Simulation summary

With r²SCAN+rVV10, we obtain for hydrogen on the oxygen site (HO) (site 4 of 6) in P₂WO₈ (#2) (1 out of 32) a theoretical largest gap near EF of 2.209 eV and a theoretical gap between the highest occupied and lowest unoccupied levels of 0.000 eV.
Calculations on potassium on the tantalum site (KTa) in M-type GdTaO₄ (1 out of 8) with PBEsol yield a theoretical largest gap near EF of 2.607 eV and a theoretical gap between the highest occupied and lowest unoccupied levels of 0.323 eV.
Calculations on iridium on the tin site (IrSn) in SrSnO₃ (#74) (1 out of 6) with HSE06 (remark: doubtful) yield a theoretical largest gap near EF of 1.669 eV. Experiment gives undoped SrSnO3 (Pnma) a band gap of 4.0 eV (approximate value).
With HSE06, we obtain for sulfur on the phosphorus site (SP) (site 1 of 4) in ordered AlP₀.₈Sb₀.₂ (#160) (1 out of 12) a theoretical largest gap near EF of 0.508 eV and a theoretical gap between the highest occupied and lowest unoccupied levels of 0.000 eV.
With rev-vdW-DF2, we obtain for YLuO₃ (#161) a theoretical largest gap near EF of 4.270 eV and a theoretical gap between the highest occupied and lowest unoccupied levels of 4.270 eV.
With vdW-DF-C09, we obtain for a neutral Te vacancy in ScTeI (P3m1) (27-atom cell) a theoretical largest gap near EF of 0.882 eV and a theoretical gap between the highest occupied and lowest unoccupied levels of 0.000 eV.
Calculations on hafnium on the gallium site (HfGa) in alpha-Ga₂O₃ (with 3.57% hafnium) with HSE06 yield a theoretical largest gap near EF of 4.363 eV and a theoretical gap between the highest occupied and lowest unoccupied levels of 0.000 eV. As measured, undoped Ga2O3 (α, corundum, R-3c) has a band gap of 5.1 eV.
Calculations on Cs4HF3 (Pm-3m) with HSE06 yield a theoretical largest gap near EF of 3.952 eV and a theoretical gap between the highest occupied and lowest unoccupied levels of 3.952 eV.
With PBEsol, we obtain for arsenic on the sulfur site (AsS) (next to 4 Zn) in MgZn₂S₃ (#119) (with 3.7% arsenic) a theoretical largest gap near EF of 1.693 eV and a theoretical gap between the highest occupied and lowest unoccupied levels of 0.000 eV.
With HSE06+D3(BJ), we obtain for silicon on the indium site (SiIn) (site 4 of 4) in ordered InSe₀.₇₅S₀.₂₅ (#25) (1 out of 16) (remark: doubtful) a theoretical largest gap near EF of 0.820 eV.
With PBEsol, we obtain for Na₂LiRhH₆ (#225) a theoretical largest gap near EF of 2.972 eV and a theoretical gap between the highest occupied and lowest unoccupied levels of 2.972 eV.
With HSE06+D3, we obtain for lead on the gallium site (PbGa) in GaSBr (#31) (1 out of 8) a theoretical largest gap near EF of 2.093 eV, a theoretical gap between the highest occupied and lowest unoccupied levels of 0.870 eV, a total spin moment ms of the cell of 1 μ_B and a maximum atom-resolved spin moment of 0.294 μ_B.
Calculations on lead on the indium site (PbIn) in In₂GaAl₄P₇ (#44) (1 out of 4) with HSE06 (remark: doubtful: the run may have ended in a false, metastable or unconverged electronic or spin state) yield a theoretical largest gap near EF of 1.043 eV, a theoretical gap between the highest occupied and lowest unoccupied levels of 0.000 eV, a total spin moment ms of the cell of 0.000 μ_B and a maximum atom-resolved spin moment of 0.000 μ_B.
Calculations on a neutral native aluminum interstitial (Alᵢ) in Al₂SnWO₈ (#8) (supercell of 36 atoms) with HSE06 (remark: doubtful) yield a theoretical largest gap near EF of 1.172 eV.
With AM05, we obtain for Ba₂GeTe₂F₂ (#115) a theoretical largest gap near EF of 0.656 eV and a theoretical gap between the highest occupied and lowest unoccupied levels of 0.656 eV.
Calculations on a neutral F vacancy (site 4 of 6) in CsSnGaF6 (P1) (27-atom cell) with r2SCAN yield a theoretical largest gap near EF of 1.760 eV and a theoretical gap between the highest occupied and lowest unoccupied levels of 1.231 eV.
Calculations on a neutral fluorine interstitial (Fᵢ) in Ga₅AlN₆ (#25) (supercell of 48 atoms) with r²SCAN+D4 yield a theoretical largest gap near EF of 2.611 eV and a theoretical gap between the highest occupied and lowest unoccupied levels of 0.000 eV.
With HSE06, we obtain for antimony on the nickel site (SbNi) in 2H-BaNiO₃ (#194) (1 out of 12) (remark: doubtful: differences from other cells or methods may come from unequal k-meshes, smearings or other settings) a theoretical largest gap near EF of 1.338 eV and a theoretical gap between the highest occupied and lowest unoccupied levels of 1.252 eV.
Calculations on MoSCl₃ (#2) with r²SCAN+D3(BJ) yield a theoretical largest gap near EF of 1.367 eV and a theoretical gap between the highest occupied and lowest unoccupied levels of 1.367 eV.
With LDA, we obtain for gold on the silver site (AuAg) (3-fold site) in Ag₂BiO₃ (#34) (1 out of 8) a theoretical largest gap near EF of 1.229 eV and a theoretical gap between the highest occupied and lowest unoccupied levels of 0.459 eV. Experiment gives Ag2BiO3 (Pnn2) an optical gap of 1.25 eV (roughly, at an unstated temperature, by spectroscopic ellipsometry, on a polycrystal).
Calculations on HgZn₅S₃Se₃ (#6) with TASK yield a theoretical largest gap near EF of 2.289 eV and a theoretical gap between the highest occupied and lowest unoccupied levels of 2.289 eV.
Calculations on bromine on the selenium site (BrSe) (site 1 of 4) in Zn₃In₂Se₆ (#146) (1 out of 18) with BEEF-vdW yield a theoretical largest gap near EF of 0.888 eV and a theoretical gap between the highest occupied and lowest unoccupied levels of 0.000 eV.
With TASK, we obtain for SnPtO₄ (#109) a theoretical largest gap near EF of 1.444 eV and a theoretical gap between the highest occupied and lowest unoccupied levels of 1.444 eV.
Calculations on B substituting for O in LiNbO2 (P63/mmc) (1 in 16) with B3PW91 yield a theoretical largest gap near EF of 0.283 eV, a theoretical gap between the highest occupied and lowest unoccupied levels of 0.283 eV, a total spin moment ms of the cell of 1 μ_B and a maximum atom-resolved spin moment of 0.272 μ_B.
With HSE06+D3(BJ), we obtain for RhTe6Br3 (R-3c) a theoretical largest gap near EF of 1.703 eV and a theoretical gap between the highest occupied and lowest unoccupied levels of 1.703 eV.
With HSE06, we obtain for cadmium on the silver site (CdAg) in AgHg₂TlS₄ (#121) (1 out of 4) a theoretical largest gap near EF of 0.343 eV and a theoretical gap between the highest occupied and lowest unoccupied levels of 0.000 eV.
With r2SCAN, we obtain for chlorine on the selenium site (ClSe) (site 4 of 4) in Mg₃Pb₄S₃Se₄ (#8) (1 out of 12) a theoretical largest gap near EF of 0.371 eV and a theoretical gap between the highest occupied and lowest unoccupied levels of 0.000 eV.
With r²SCAN-L, we obtain for scandium on the nickel site (ScNi) in ilmenite NiTiO₃ (with 12.5% scandium) (remark: not the ground state) a theoretical largest gap near EF of 1.576 eV and a theoretical gap between the highest occupied and lowest unoccupied levels of 0.000 eV.
Calculations on Fr2KAlCl6 (Fm-3m) with PBEsol yield a theoretical largest gap near EF of 4.569 eV and a theoretical gap between the highest occupied and lowest unoccupied levels of 4.569 eV.
With r2SCAN, we obtain for a neutral phosphorus vacancy (VP) in Sr₂CuP₂O₈ (#12) (supercell of 26 atoms) (remark: not the ground state) a theoretical largest gap near EF of 1.973 eV and a theoretical gap between the highest occupied and lowest unoccupied levels of 1.343 eV.
With OFR2, we obtain for hafnium on the tungsten site (HfW) in tetragonal BaWO₄ (1 out of 8) a theoretical largest gap near EF of 4.084 eV and a theoretical gap between the highest occupied and lowest unoccupied levels of 0.000 eV.
Calculations on zirconium on the zinc site (ZrZn) in ilmenite-type ZnSnO₃ (#148) (1 out of 8) with r2SCAN yield a theoretical largest gap near EF of 1.596 eV and a theoretical gap between the highest occupied and lowest unoccupied levels of 1.027 eV. In the lab, undoped ZnSnO3 (R-3) shows a band gap of 3.7 eV (powder, optical absorption).